{"compound": "LiBiI₄", "space_group": "Imma", "system": "+1% biaxial strain in the (001) plane, other dimensions held", "method": "HSE06@PBE", "theoretical band gap [eV]": 2.32}
{"compound": "La2O2S", "space_group": "P-3m1", "system": "on the lattice of Ho2O2S", "method": "rSCAN", "theoretical band gap [eV]": 3.52}
{"compound": "phenacite-type germanium nitride", "system": "+2% uniaxial strain along [0001], other dimensions held", "method": "HSE06@PBE", "theoretical band gap [eV]": 3.04}
{"compound": "InPO4", "space_group": "Pnma", "system": "-1.2% uniaxial strain along [010]", "method": "r2SCAN", "theoretical band gap [eV]": 3.77, "measured": "unstrained InPO4 (Cmcm): band gap 3.8 eV"}
{"compound": "Sr4Ti3O10", "space_group": "I4/mmm", "method": "r2SCAN", "theoretical band gap [eV]": 2.27, "measured": "Sr4Ti3O10 (I4/mmm): band gap 3.39 eV (film, 49.3 nm, in the basal plane, ellipsometry and reflectivity)"}
{"compound": "ordered Mg₀.₂₅Cd₀.₇₅S₀.₅Se₀.₅", "space_group": "P3m1", "system": "on the lattice of MgZn3S2Se2", "method": "PBE0", "theoretical band gap [eV]": 3.02}
{"compound": "zinc-blende indium antimonide", "space_group": "F4̄3m", "system": "+2% biaxial strain in the (111) plane", "method": "HSE06", "remark": "doubtful: the gap is so narrow that the bands may be crossed or inverted", "theoretical band gap [eV]": 0.07, "measured": "unstrained InSb (cubic, F-43m): band gap 0.18 eV (300 K)"}
{"compound": "InOF (indium oxyfluoride)", "space_group": "Fddd", "system": "+1.5% biaxial strain in the (010) plane, other dimensions held", "method": "HSE06@PBE", "theoretical band gap [eV]": 2.62}
{"compound": "SnBiSbSe4", "system": "sheet", "method": "HSE03", "theoretical band gap [eV]": 0.75}
{"compound": "cubic perovskite lithium tantalate", "method": "r2SCAN", "theoretical band gap [eV]": 2.84, "measured": "LiTaO3 (R3c): band gap 4.64 eV (optical absorption edge)"}
{"compound": "ScInAlN₃", "space_group": "P3m1", "system": "-1% biaxial strain in the (0001) plane", "method": "r2SCANh", "theoretical band gap [eV]": 2.79}
{"compound": "Hf₂Ta₂NbC₅", "space_group": "R3̄m", "system": "+1% biaxial strain in the (0001) plane", "method": "PBEsol", "theoretical band gap [eV]": 0.00}